Calculated properties

A (110)-oriented surface of cubic gallium(III) phosphide (slab thickness = 11.5 Å) was studied in MS2, where its computed E_gap equals 1.32 eV. Measurements on bulk GaP (sphalerite, F-43m) find a band gap of 2.24 eV (298 K).
A two-dimensional structure of ordered In0.5Ga0.5Se (space group P-3m1) (thickness 1 layer) was studied in HSE06@PBE, where its computed E_gap equals 2.39 eV.
Within HSE06 hybrid DFT, a two-dimensional structure of platinum(IV) sulfide (PtS2) (space group P-3m1) (2L) is found to have a computed E_gap of 1.39 eV. When PtS2 (1T layered, P-3m1) is measured, the band gap is 1.03 eV (few layers, film, 3.8 nm, 77 K, STS).
A (110)-oriented surface of ordered Ge0.5Si0.5O2 (space group I41md) (slab thickness = 8.6 Å) was studied in HSE06@PBE, where its computed E_gap equals 4.79 eV.